Computed values

Compound; Space group; System; Method; Remark; Result; expt.
wurtzite Zn₀.₆₇Mg₀.₃₃O with substitutional Li on 4.17% of cations, charge-compensated by O vacancies on 2.08% of the O sublattice; -; stress-free, one quasi-random Zn30Mg16Li2O47 cell; DFT-PBEsol; not checked against measurements; "cell parameter a 3.253 Å; c-axis lattice parameter 5.169 Å"; -
LuAlSi; No. 63; axes a < c < b; DFT (r2SCAN); -; "unit-cell edge length a 3.944 Å; b 9.993 Å; c-axis lattice parameter 5.584 Å"; a = 3.961, b = 10.047, c = 5.61 Å (295 K, XRD, on the paper's own axes)
Gd-doped wurtzite Al₀.₆₇Sc₀.₃₃N with Gd on 8.33% of cation sites; -; stress-free, one quasi-random Al28Sc16Gd4N48 cell; DFT-PBEsol; not checked against measurements; "cell parameter a 3.332 Å; c-axis lattice parameter 5.016 Å"; -
the 180° domain wall on (11-20) in wurtzite Zn0.667Mg0.333O; -; the armchair inversion boundary, one random arrangement of 240 sites; r2SCAN+rVV10; -; "unit-cell parameter a in the single-domain state 3.239 Å; single-domain lattice constant c 5.158 Å"; -